Simulation summary

* (11-20) AlGaIn2N4 surface (P3m1), 8.4 Å film: PBE electron affinity 4.51 eV
* 3R-MoS2 (R3m), sheet, 1 layer: PBE+D2 electron affinity 4.13 eV; vs experiment: MoS2 (P63/mmc): electron affinity 4 eV
* SnSc2O5, slab cut parallel to the (001) plane, about 10 Å thick (on the ordered crystal's own axes): rSCAN electron affinity 1.83 eV
* (100) Al2GaAs3 surface (Imm2), 8.0 Å film: PBE computed direct gap Eg,dir 1.319 eV
* (11-20) WC-type niobium nitride surface, 5.9 Å film: PBE E_vac − EF 4.06 eV; vs experiment: NbN (phase not stated): work function 3.92 eV
* AlSc3YN5 (Imm2): SevenNet-l3i5+D3(BJ) (machine-learned potential) formation energy per atom -1.80 eV/atom
* CdZnO2 (P3m1): SevenNet-l3i5 (machine-learned potential) cell volume per atom 14.7 Å^3/atom
* FeB-type HfSi (Pnma), (100) surface, 10.3 Å film: PBEsol average nearest-neighbour interatomic distance 2.538 Å, separation of the film's two opposite outermost atomic planes 8.610 Å, shortest interatomic distance 2.419 Å
* Sn4Co3Au (P2/m): PET-OMat-S (machine-learned potential) formation energy per atom -0.07 eV/atom
* ordered Sn0.5Si0.5O2 (P-42_1m), neutral tin antisite on the silicon site (SnSi), 24-atom cell: PBE average nearest-neighbor outward relaxation at the defect site 0.176 Å, maximum host-atom displacement 0.229 Å
* CoFe (Pm-3m), (110) surface, 11.7 Å film: LDA surface energy γ 2.81 J/m²
* zircon-type ScPO4 (I41/amd), (110) surface, 4.7 Å film: r2SCAN electron affinity 3.67 eV
* FeRuCl6 (R3), free-standing 2D crystal, 2 layers: LDA (remark: doubtful) magnetic moment per atom 0.60 Bohr magnetons per atom
* ordered Hg0.5Zn0.5Se (R3m): PBE cell volume per atom 27.0 Å^3/atom
* aluminum nitride, slab cut parallel to the (001) plane, about 8 Å thick: HSE06@PBE computed bandgap energy 4.43 eV
* NbSSe (Pm), Bi substituting for Nb (next to 2 S and 4 Se), 8.33% Bi: r2SCAN mean density of states in a window of roughly ±0.4 eV centred on EF 0.473 states/eV per atom
* α-germanium monosulfide, free-standing 2D crystal, 2 layers: optB86b-vdW VBM depth below vacuum 5.06 eV; vs experiment: GeS (orthorhombic (GeS-type, Pnma)): ionisation energy 5.7 eV (photoemission)
* GaAl7P2As6 (Imm2): GFN1-xTB (tight binding) polycrystalline shear modulus in the Voigt-Reuss-Hill approximation 30.58 GPa, VRH Young's modulus 79.61 GPa, highest Γ-point phonon frequency of the simulation cell 389.5 cm-1, mixing enthalpy with respect to Amm2 Ga4PAs3 and Amm2 Al4PAs3 -14.64 meV per atom
* B2 TiCo (Pm-3m): PBEsol mean density of states in a window of roughly ±0.2 eV centred on EF 1.455 states/eV per atom, mean carrier speed at the Fermi energy 2.993 10⁵ m/s, maximum local spin moment 0.001 μ_B
* aluminum arsenide, slab cut parallel to the (11-20) plane, about 9 Å thick, with P for the outermost As: PBEsol mean density of states in a window of roughly ±0.2 eV centred on EF 0.278 states/eV per atom
* PbSb2O6-type CaSb2O6 (P-31m), (11-20) surface, 8.0 Å film: r2SCAN surface energy γ 1.50 J/m²
* Ru2TaTi (Fm-3m), neutral hydrogen interstitial (H(i)), 32-atom cell, from the pure elements: MACE-MPA-0 (machine-learned potential) E_f 0.40 eV
* (010) ordered Sc0.6In0.4N surface (Immm), 6.9 Å film: PBEsol VBM depth below vacuum 4.09 eV
* VCrP2Se8 (C2): r2SCAN+rVV10 magnetic moment per atom 0.42 Bohr magnetons per atom